rock-salt potassium bromide was studied in PBEsol, where its volume equals 34.8 Å³ per atom. Experimentally, it has a volume of 35.69 Å³/atom (diffraction). orthorhombic intermetallic WMo [Cmm2] was studied in LDA, where its volume equals 15.2 Å³ per atom. Within PBE, orthorhombic W₃MoGeSi₇ [Amm2] (-1.5% biaxial strain in the (010) plane) is found to have a volume of 13.6 Å³ per atom. Within PBEsol, In3AlP4 [P-4m2] is found to have a volume of 24.0 Å³ per atom. Within MACE-MPA-0+D3(BJ) (machine-learned potential), Al2SbP [R3m] is found to have a volume of 23.9 Å³ per atom. Within PET-MAD-S 1.6+D3(BJ) (machine-learned potential), trigonal Mo₂S₃Se [P3m1] (-1% uniaxial strain along [0001]) is found to have a volume of 18.3 Å³ per atom. tetragonal Ba₂SrPbO (barium strontium lead oxide) [P4/mmm] (+3.6% biaxial strain in the (001) plane) was studied in LAK, where its volume equals 34.8 Å³ per atom. Within PBE, orthorhombic Lu₃Co₂Si₃ (lutetium cobalt silicide) [Cmcm] is found to have a volume of 17.1 Å³ per atom.